YAgMgS3 in P3m1 was studied in PBEsol, where its density equals 3.92 g/cm³.
Zn2SeS3 in P21 was studied in r2SCAN, where its static permittivity equals 19.
Within r2SCAN, from the Fermi surface, ScRuGe in P-62m is found to have a mean plasma frequency of 2.86 eV.
NaAcGeS4 in P21 was studied in a switching path (energies and Berry phases in r2SCAN), where its ideal switching field equals 42.5 MV/cm.
Zr(SeO3)2 in P21 was studied in r2SCAN, where its net moment equals 0.0 μB per atom.
Within PBEsol, from the optical spectrum, Mg2PtCd in Fm-3m (wavelength: 633, thickness: 10) is found to have a plasma energy of the free electrons of 7.66 eV.
Within r2SCAN, Na5Mg2AlF12 in R3 is found to have an electronic permittivity of 1.86, a lowest optical vibration of 74 cm⁻¹, a highest vibration at Γ, with the longitudinal shift of 674 cm⁻¹ and a polar coupling factor 1/ε∞ − 1/ε0 of 0.391.
NbOsSi in Pnma was studied in r2SCAN, where its density equals 11.55 g/cm³, its energy above competing phases equals -138 meV/atom, its cohesive energy equals 7.04 eV/atom and its states at Fermi level equals 0.64 per eV per atom.
ZrB2O4F2 in Amm2 was studied in HSE06 (remark: without LO-TO splitting), where its top optical phonon equals 1465 cm⁻¹.
LaTaF8 in P-4 was studied in r2SCAN, where its calculated band gap equals 5.6 eV.
MgHg2ZnS4 in P2221 was studied in r2SCAN, where its energy of formation equals -0.7 eV per atom.
KNO2 in Cm was studied in HSE06, where its calculated band gap equals 4.5 eV.
half-Heusler LiInGe (110) in F-43m was studied in PET-MAD, on structures that it relaxed and DFT didn't (remark: on (110), with the saddle 0.18 eV below the gas), where its barrier to splitting gaseous H2O by a learned potential, which relaxed the structures equals 0.00 eV.
Within r2SCAN+rVV10, TlZnMoO4(OH) in P21 is found to have an energy of formation of -1.7 eV per atom.
NaLi2Sb in R3m was studied in r2SCAN, where its electronic permittivity equals 8.20, its lowest optical vibration at Γ equals 63 cm⁻¹, its highest vibration at Γ, with the longitudinal shift equals 375 cm⁻¹ and its mean frequency of the polar vibrations equals 103 cm⁻¹.
Within r2SCAN, ZrV2H3 in C2 is found to have a volume of 9 Å³ per atom.
Within HSE06+D3, of the electrons alone, at long wavelengths, MoTe2 in R3m is found to have a birefringence of 0.970 and a refractive index of 4.070. As measured, MoTe2 (2H, P63/mmc) has a refractive index of 3.3 (at 1550 nm, along c, spectroscopic ellipsometry). As measured, MoTe2 (P63/mmc) has a size of the birefringence of 1.54 (roughly, negative, for light of 1,550 nm, by spectroscopic ellipsometry, on exfoliated multilayer flakes).
Within r2SCAN, LaInSiS4 in P21 is found to have an energy of formation of -1.4 eV per atom.
Within HSE06, Cs7GaP8O24 in P1 is found to have a calculated band gap of 5.6 eV.
AgTaO3 in Cc was studied in r2SCAN, where its electronic permittivity equals 5.26, its lowest optical vibration at Γ equals -23 cm⁻¹ and its highest vibration at Γ, with the longitudinal shift equals 853 cm⁻¹.
CrB-type NbB was studied in r2SCAN, where its spin polarisation of the current, negative for the minority spin equals 0.0 %.
Hg2As3Br in C2/c was studied in r2SCAN+rVV10, where its density equals 7.68 g/cm³, its energy above competing phases equals -33 meV/atom and its cohesive energy equals 2.23 eV/atom.
Within r2SCAN, Zr2Nb2MoAl in C2/m (remark: the magnetic order is undecided) is found to have a largest atomic moment of 0.24 μB, a magnetisation of 0.08 T, a size of the spin polarisation at Fermi level of 2 % and a lead of parallel spins over the best other order of 3 meV per magnetic atom.
Within isotropic Eliashberg theory in PBEsol, Th3Be2Si3H in P-62m is found to have a superconducting temperature by isotropic Eliashberg theory of 0.0 K.
matlockite-type CaIF in P4/nmm was studied in r2SCAN+rVV10, where its net moment equals 0.0 μB per atom.
CsPd4SiP2 in P4/mmm was studied in r2SCAN, where its net moment equals 0.0 μB per atom.
Ra2PbBi2 in Immm was studied in anisotropic Eliashberg theory in PBEsol, where its superconducting temperature by anisotropic Eliashberg theory equals 2.9 K.
CaHCl in P-6m2 was studied in r2SCAN, where its calculated band gap equals 4.0 eV.
Within r2SCAN, Mo3RuP2 in Pmc21 is found to have an energy of formation of -0.4 eV per atom.
Ca3N in P-3m1 was studied in BEEF-vdW, where its density equals 1.98 g/cm³ and its states at Fermi level equals 0.50 per eV per atom.
Within r2SCAN, Li2HPO4 in P21 is found to have a volume of 10 Å³ per atom.
Within r2SCAN+rVV10, InAlS3 in P61 is found to have a volume of 23 Å³ per atom.